First-principles data

tetragonal LiCuI$_{2}$ in I$\bar{4}$2d, No. 122 / DFT-r2SCAN / density ρ 4.50 g/cm³ / E$_{hull}$ (compound itself excluded from the hull) 24 meV/atom / cohesive energy 2.77 eV/atom
tetragonal Cd$_{2}$OF$_{2}$ in P$\bar{4}$m2, No. 115 / DFT-HSE06 / calculated band gap 1.88 eV
rhombohedral Sc$_{2}$SbTe$_{2}$ in R$\bar{3}$m, No. 166 / r2SCAN+rVV10 / ΔE$_{f}$ -1.11 eV/atom
TiSnO4 in Pc / DFT-r2SCAN / ΔE$_{f}$ -2.57 eV/atom
W4CrSiB2 in I4/mcm / DFT-r2SCAN / total magnetic moment per atom 0.00 Bohr magnetons per atom
orthorhombic CsGaSbBr$_{7}$ in Pnma, No. 62 / at 0 K, the Pockels tensor / maximum clamped Pockels coefficient r^S 0.00 pm/V / best-direction ratio of clamped n³r to the dielectric constant along the field 0.00 pm/V / maximum clamped electro-optic figure of merit n³r 0.00 pm/V
orthorhombic InS in Pnnm, No. 58 / DFT-r2SCAN / effective mass of electrons 0.27 mₑ [experiment: electron mass = 0.4 m_e (orthorhombic)]
monoclinic YC in C2/m, No. 12 / DFT-r2SCAN / density ρ 5.08 g/cm³ / E$_{hull}$ (compound itself excluded from the hull) 101 meV/atom / cohesive energy 6.22 eV/atom / Fermi-level density of states 0.26 per eV per atom
rhombohedral CaInF$_{3}$ in R3m, No. 160 / DFT-r2SCAN / ion-clamped dielectric constant (r²SCAN) 3.07
rhombohedral K$_{4}$HI$_{3}$ in R3m, No. 160 / DFT-r2SCAN / ΔE$_{f}$ -1.30 eV/atom
rhombohedral LiW$_{2}$N$_{4}$H$_{3}$ in R3m, No. 160 / DFT-HSE06 / calculated smallest direct band-gap energy E$_{g}$,dir 1.87 eV
rhombohedral Y$_{2}$S$_{3}$ in R$\bar{3}$c, No. 167 / PBEsol, at 300 K with vibrations / PBEsol volume at 300 K including vibrational effects 24.79 Å^3/atom [experiment: Y2S3 (P21/m): volume = 23.57 Å³/atom (293 K, diffraction)]
ZnBe2Cl6 in Ibam / r2SCAN+rVV10 / ΔE$_{f}$ -1.58 eV/atom
1T-Ta$_{2}$CS$_{2}$ in P$\bar{3}$m1, No. 164 / r2SCAN+rVV10 / calculated band gap 0.00 eV
monoclinic RbN$_{3}$ in C2/m, No. 12 / DFT-r2SCAN / average volume per atom 18.9 Å^3/atom
hexagonal K$_{2}$TeO$_{3}$ in P6$_{3}$, No. 173, wavelength: 1064 / crystal optics for second-harmonic generation (r2SCAN+rVV10's bands, shifted to HSE06's gap) / double refraction for 1064 nm light 0.034 / shortest phase-matching SHG output wavelength 444 nm
PbSbO2Cl in Cmcm / DFT-HSE06 / calculated smallest direct band-gap energy E$_{g}$,dir 2.84 eV
orthorhombic K$_{2}$NiS$_{2}$ in Ibam, No. 72 / r2SCANh / calculated smallest direct band-gap energy E$_{g}$,dir 2.35 eV / density ρ 2.60 g/cm³
trigonal LiAgMgS$_{2}$ in P3m1, No. 156 / evGW0 from r2SCAN / minimum direct band gap (evGW0) 3.04 eV
tetragonal ScMgRhPt in P4$_{2}$/mmc, No. 131 / DFT-r2SCAN / density ρ 9.50 g/cm³ / E$_{hull}$ (compound itself excluded from the hull) -11 meV/atom / cohesive energy 5.23 eV/atom / Fermi-level density of states 0.32 per eV per atom
monoclinic K$_{4}$P$_{2}$S$_{6}$ in C2/m, No. 12, temperature: 300 / DFT-PBEsol / lattice thermal conductivity along the most conductive direction at 300 K from the Boltzmann transport equation with PBEsol 0.87 W/(m·K) / lattice thermal conductivity along the least conductive direction at 300 K (BTE, PBEsol) 0.65 W/(m·K) / ratio of highest to lowest directional lattice thermal conductivity at 300 K from the Boltzmann transport equation with PBEsol 1.34 / orientation-averaged κ$_{ph}$ at 300 K with all elements monoisotopic, from PBEsol Boltzmann transport 0.80 W/(m·K) / average fractional linewidth Γ/ω at T = 300 K from the phonon BTE with PBEsol force constants 4.7 % / MFP above which phonons contribute half of κ$_{L}$ at 300 K from the Boltzmann transport equation with PBEsol 7.2 nm
tetragonal NaLi$_{2}$BN$_{2}$ in I4/mmm, No. 139 / DFT-HSE06 / ΔE$_{f}$ -0.76 eV/atom
RbSn(CO3)F in Cm / DFT-r2SCAN / average volume per atom 17.9 Å^3/atom
orthorhombic NaZnP in Pnma, No. 62 / HSE06+D3 / ΔE$_{f}$ -0.54 eV/atom